DFT-r2SCAN run on CuAl3 (space group C2/m), +1.2% uniaxial strain along [100] finished: cell volume per atom = 14.7 Å^3/atom
DFT-r2SCAN run on ZrSi3O8 (space group Fmm2), +1.5% biaxial strain in the (100) plane finished: electron effective mass m* = 0.81 m_0
DFT-PBEsol run on MoTaN2 (space group P4/mmm) finished: lowest ω_opt(Γ) (< 0 if imaginary) = -330.0 1/cm
PET-OMAD-S (machine-learned potential) run on Pt2SSe3 (space group P3m1, #156) (remark: doubtful: it includes the strain energy of another functional's geometry) finished: formation energy = -0.41 eV per atom
HSEsol run on YGaN2 (space group P3m1) finished: computed direct gap E_g,dir = 2.118 eV
PET-MAD-S 1.6 (machine-learned potential) run on W2MoGe3Si3 (space group I4mm) finished: formation energy = -0.14 eV per atom
SevenNet-0 (machine-learned potential) run on TiO2 (space group P6422), -1% biaxial strain in the (0001) plane finished: E_strained − E_unstrained = 0.612 meV atom⁻¹, average in-plane normal stress (+ tensile, − compressive) = -0.502 GPa
PW91 run on intermetallic CaIn (space group Pm-3m, #221), uniaxial ε_[111] = +2%, ε_⊥ = 0 finished: density of states within about 0.2 eV of the Fermi energy = 0.498 states/eV per atom, mean magnitude of the group velocity on the Fermi surface = 8.868 10⁵ m/s, E_strained − E_unstrained = 2.668 meV atom⁻¹, uniaxial normal stress (compression negative) = 1.408 GPa
DFT-HSE06 run on Bi2Al2As3I3, sheet (remark: doubtful) finished: ionization potential = 5.51 eV
DFT-PBE run on InScN2 (space group C2/m) finished: average nearest-neighbor distance at the 6-coordinate In site = 2.334 angstrom
DFT-r2SCAN run on Re3B (rhenium boride) (space group Cmcm, #63) finished: cell volume per atom = 12.3 Å^3/atom [experiment: volume 12.21 Å³/atom (diffraction)]
DFT-PBE run on Sc2InN3 (scandium indium nitride) (space group C2/m, #12), C2/m configuration, 44% heteroatomic pairs finished: formation energy = -1.13 eV per atom
DFT-PBE run on Ba2ZrTiO6 (barium zirconium titanium oxide) (space group Pmm2, #25), under 3 GPa finished: unit-cell edge length a = 4.113 angstrom, cell length b = 8.129 angstrom, unit-cell edge length c = 4.175 angstrom, density = 6.064 g cm⁻³, mean nearest-neighbour (NN) spacing = 2.142 angstrom
GLLB-SC run on Si2GeO6 (space group C2, #5), (001) in-plane biaxial strain of +0.8% finished: computed E_g = 8.19 eV
PBE+D3(BJ) run on SnGeF8 (space group C2/m, #12) finished: cell length b = 4.021 angstrom, unit-cell edge length c = 7.973 angstrom, density = 4.339 g cm⁻³, mean nearest-neighbour (NN) spacing = 1.869 angstrom, conventional-cell β = 115.6 °
DFT-r2SCAN run on MoP (space group P-6m2) finished: density of states within about 0.2 eV of the Fermi energy = 0.379 states/eV per atom, mean magnitude of the group velocity on the Fermi surface = 6.302 10⁵ m/s
PET-OMAD-S (machine-learned potential) run on ZrSi2O6 (space group C222, #21) finished: cell volume per atom = 17.1 Å^3/atom
DFT-r2SCAN run on cubic perovskite CsCaBr3 (space group Pm-3m) finished: melting point = 935.4 K [experiment: melting point 1096 K (differential thermal analysis)]
HSE06@PBE run on Zn2HfSnO6 (space group R3), +1.5% shear strain between [0001] and [11-20] (remark: doubtful: the step to a band edge, which was taken from another method's bands, may not hold here) finished: computed E_g = 4.27 eV
PBEsol+D3(BJ)-ATM run on zincblende InAs (space group F-43m, #216), (110) in-plane biaxial strain of +2.25% finished: cell volume per atom = 28.2 Å^3/atom [experiment: unstrained InAs (F-43m): volume 27.79 Å³/atom (diffraction)]
r²SCAN+rVV10 run on La3YO6 (lanthanum yttrium oxide) (space group Cm, #8) finished: computed E_g = 4.25 eV
PET-MAD-S 1.6 (machine-learned potential) run on Nb3Al3C5 (niobium aluminum carbide) (space group P6_3/mmc, #194) finished: formation energy = -0.44 eV per atom
DFT-r2SCAN run on Sn3Ge4SeTe6 (space group Cm, #8), (001) in-plane biaxial strain of -1% finished: cell volume per atom = 29.2 Å^3/atom
DFT-PBE run on CsAu3O2 (cesium gold oxide) (space group P-3m1, #164) finished: electron effective mass m* = 1.30 m_0
DFT-PBE run on NbSi5C3Ge3 (space group P3m1, #156) finished: density of states within about 0.4 eV of the Fermi energy = 0.296 states/eV per atom
DFT-r2SCAN run on Nb2SnC MAX phase finished: formation energy = -0.52 eV per atom
DFT (LDA) run on cubic SrTiO3, (001) in-plane biaxial strain of +4.5% finished: computed direct gap E_g,dir = 1.989 eV [experiment: unstrained SrTiO3 (perovskite, Pm-3m): smallest direct gap 3.75 eV (ellipsometry)]
PBEsol+D3 run on NaNO2 (space group Imm2), +2% uniaxial strain along [010] finished: electron effective mass m* = 2.86 m_0
PET-MAD-S 1.6 (machine-learned potential) run on Ta3Nb2C5 (tantalum niobium carbide) (space group R-3m, #166), (0001) in-plane biaxial strain of -0.5% finished: E_strained − E_unstrained = 0.629 meV atom⁻¹, average in-plane normal stress (+ tensile, − compressive) = -1.726 GPa
MACE-MPA-0 (machine-learned potential) run on MoW2N3 (molybdenum tungsten nitride) (space group I4/mmm, #139) finished: G_H = 88.99 GPa, VRH Young's modulus = 248.4 GPa, elastic constant C11 = 543.1 GPa, elastic constant C12 = 430.4 GPa, elastic constant C13 = 255.6 GPa, elastic constant C33 = 616.7 GPa
WC run on SiO2 (space group Ima2, #46) (remark: doubtful) finished: harmonic mean of the directional hole effective masses = 3.528 m_0
HSE06@PBE run on Ga6AsN5 (space group P31m, #157), (0001) in-plane biaxial strain of +0.8% finished: computed direct gap E_g,dir = 1.731 eV